First-principles data

| compound | symmetry | case | expt. | theory | remark | formation energy [eV per atom] |
|---|---|---|---|---|---|---|
| CuAl | R-3m, rhombohedral | - | CuAl (C2/m): formation enthalpy = -9.8 kcal/mol (298 K) | PBEsol | - | -0.12 |
| CsBaNiO3 | Cmce | - | - | PBE+U | - | -1.82 |
| SbTaCl8 | P2, monoclinic | - | - | r2SCAN | doubtful: it includes the strain energy of another functional's geometry | -1.35 |
| AgKF2 | P-3m1, trigonal | - | - | r2SCAN | - | -1.99 |
| NbSiCSn | P3m1 | - | - | AM05 | doubtful: it includes the strain energy of another functional's geometry | 0.68 |
| YSc2GaN4 | R3m | - | - | PBE | - | -1.30 |
| HfTa2NbN4 | P-6m2 | P-6m2 order with 20% unlike pairs | - | MACE-MPA-0 (machine-learned potential) | - | -1.27 |
| ordered W0.375Mo0.625N | P-3m1, trigonal | - | - | PET-OMAD-S (machine-learned potential) | doubtful: the cells may differ in a second way, such as a distortion that only some of them made, so their differences needn't come from the stated change | -0.54 |
| PbGe3 | P3m1, trigonal | - | - | revPBE+D3(BJ) | - | 0.24 |
| GeSb2SeTe3 | R3m, rhombohedral | - | - | rVV10 | - | -0.13 |
| YZnNi4 | Cmmm | - | - | MACE-MPA-0 (machine-learned potential) | - | -0.37 |
| MgZnO2 | Cm | - | - | AM05 | - | -2.01 |
| Pd2Pt2GeSi3 | Pm | - | - | PET-OMat-S (machine-learned potential) | - | -0.56 |
| Ta3Co3Ge2Si | P-6 | - | - | PET-OMat-S (machine-learned potential) | - | -0.43 |
| ordered In0.5Ga0.5As0.75P0.25 | P3m1, trigonal | - | - | PET-OMat-S (machine-learned potential) | - | -0.26 |
| ordered Nb0.5Ta0.5 | Pm-3m, cubic | - | - | PET-OMat-S (machine-learned potential) | - | 0.00 |
| CuCo7Nb4 | P2/m, monoclinic | - | - | r2SCAN | doubtful: it includes the strain energy of another functional's geometry | 0.03 |
| SnBaSc2O6 | R3, rhombohedral | - | - | LDA | doubtful: it includes the strain energy of another functional's geometry | -3.22 |
| Au2V3S6Te | P-62m | - | - | PET-MAD-S 1.6 (machine-learned potential) | - | -0.80 |
| Au2NdSi2 | I4/mmm, tetragonal | - | - | rSCAN | not the ground state | -0.65 |
| ZnCuMgO3 | P3m1, trigonal | - | - | PBEsol | - | -1.48 |
| VBiAs2Cl2 | P-6m2, hexagonal | - | - | PBE+D3(BJ) | - | -0.17 |
| SnPbTi2O6 | P4mm | - | - | PBEsol | doubtful: it includes the strain energy of another functional's geometry | -2.34 |
| CoGe | P6_3/mmc, hexagonal | - | - | SevenNet-l3i5 (machine-learned potential) | - | -0.14 |
| Pb3S2Se | P-3m1, trigonal | - | - | r2SCAN | doubtful: it includes the strain energy of another functional's geometry | -0.67 |
| KSbO2 | R-3m, rhombohedral | - | - | PBE | - | -1.21 |
| ordered Ta0.5Nb0.5N | P4/mmm, tetragonal | - | - | SCAN | doubtful: it includes the strain energy of another functional's geometry | -1.01 |
| Rb3VF8 | P63mc | - | - | PBE+U | - | -2.96 |
| SnCdSeTe | P-6m2, hexagonal | - | - | r2SCAN+rVV10 | doubtful: it includes the strain energy of another functional's geometry | -0.15 |
| Cr3WO8 | Pm, monoclinic | - | - | PBE | - | -1.92 |
| BN | P-6m2, hexagonal | - | BN (hexagonal, P63/mmc): formation enthalpy = -254.4 kJ/mol, or -1.318 eV/atom (298 K) | rev-vdW-DF2 | - | -1.37 |
| eta-Sn4Au | Ccce, orthorhombic | - | Sn4Au (Aea2): formation enthalpy = -39.5 kJ/mol (solution calorimetry) | PBEsol | - | -0.13 |